formula & symmetry & case & measured & method & remark & result \\
\hline
MgH12TeO9 & R3 & - & - & DFT (PBEsol) & - & Voigt–Reuss–Hill shear modulus 18.65 GPa; isotropic Young's modulus in the Voigt–Reuss–Hill (VRH) scheme 48.37 GPa; elastic tensor component C11 87.88 GPa; elastic tensor component C12 42.57 GPa; elastic tensor component C13 15.13 GPa \\
AlGa2As3 & I-4m2 & under biaxial strain of -1.2% in the (001) plane & - & HSE06@PBE & - & calculated minimum vertical band gap 1.728 eV \\
zinc selenogallate & Fd-3m & - & ZnGa2Se4 (phase not stated): band gap = 2.2 eV (298 K, approximate value) & DFT (PBEsol) & - & calculated VBM–CBM gap 0.35 eV \\
epsilon-tantalum(III) nitride & P-62m & under uniaxial strain of +2% in the [1-100] direction & - & MACE-MPA-0 (machine-learned potential) & - & E(ε) − E(0) 3.260 meV/atom; uniaxial stress (tension positive) 4.702 GPa \\
copper germanium sulphide & Imm2 & - & - & MS-PBEl & - & N(E) within ~0.2 eV of EF 0.069 states/eV per atom \\
Sn3Pt2 & P6_3/mmc & - & volume = 21.08 Å³/atom (diffraction) & DFT (PBEsol) & - & average volume per atom 21.4 Å³/atom \\
ZnPbSSe & R3m & P = 0.5 GPa & - & r2SCAN+rVV10 & - & average volume per atom 26.9 Å³/atom \\
stannite copper cadmium tin sulphide & - & under uniaxial strain of -1% in the [100] direction & - & MACE-MPA-0+D3(BJ) (machine-learned potential) & - & E(ε) − E(0) 0.200 meV/atom; uniaxial stress (tension positive) -0.302 GPa \\
Mg2ZnHgSe4 & Cm & -1% uniaxial strain along [100] & - & DD-PBE0 & - & calculated VBM–CBM gap 1.98 eV \\
ordered Hf0.5Zr0.25Ti0.25O2 & C2/m & under biaxial strain of +0.5% in the (001) plane & - & HSE06 hybrid DFT & - & average volume per atom 12.0 Å³/atom \\
Mo2Al3 & I4/mmm & at 1.5 GPa & - & DFT-LDA & - & average volume per atom 14.6 Å³/atom \\
barium orthovanadate & R-3m & under biaxial strain of -1% in the (0001) plane & - & r2SCAN meta-GGA & - & hole conductivity effective mass (directional harmonic mean) 2.270 m₀; E(ε) − E(0) 1.566 meV/atom; mean in-plane stress (negative in compression) -1.319 GPa \\
YBrClI & P-1 & under uniaxial strain of +1% in the [010] direction & - & r2SCAN+rVV10 & - & calculated minimum vertical band gap 3.040 eV \\
Ruddlesden–Popper dipotassium nickel tetrafluoride & - & - & volume = 15.06 Å³/atom (diffraction) & AM05 & not the ground state & average volume per atom 15.3 Å³/atom \\
ordered Ga1.5Al0.5NAs & Pm & under biaxial strain of +2% in the (001) plane, other dimensions fixed & - & MS0 & - & N(E) within ~0.2 eV of EF 0.022 states/eV per atom \\
IrTeBr & P3m1 & - & - & DFT-LDA & without LO-TO splitting & ω_max(Γ) 227 cm-1 \\